Computed values

HSE06 predicts that N-site C (C_{N}) (site 1 of 4) in Al6 Ga1 N7 [Imm2, orthorhombic] (7.14% C) has a theoretical widest gap near the Fermi level of 1.900 eV, a theoretical gap between filled and empty levels of 1.300 eV, a net spin moment of the cell of 1 μB and a largest spin moment on one atom of 0.343 μB.
PBEsol gives a slab cut parallel to the (100) plane of Ga2 Hf1 Mo2 (about 10 Å thick (on the ordered crystal's own axes)) a lattice constant a of 3.385 Å, a lattice constant b of 6.850 Å, a mean distance to the nearest neighbour of 2.565 Å and a height between the outermost atoms of 8.912 Å.
r2SCAN+D3(BJ) gives Ga-site Be (Be_{Ga}) in beta-gallium monoselenide (1 in 16) a theoretical widest gap near the Fermi level of 1.126 eV and a theoretical gap between filled and empty levels of 0.000 eV. When undoped GaSe (P63/mmc) is measured, the band gap is 2.0 eV.
HSE12 gives a (001)-oriented surface of Bi1 La1 O4 [C2/c, monoclinic] (8.3 Å film) an ionization potential of 7.1 eV.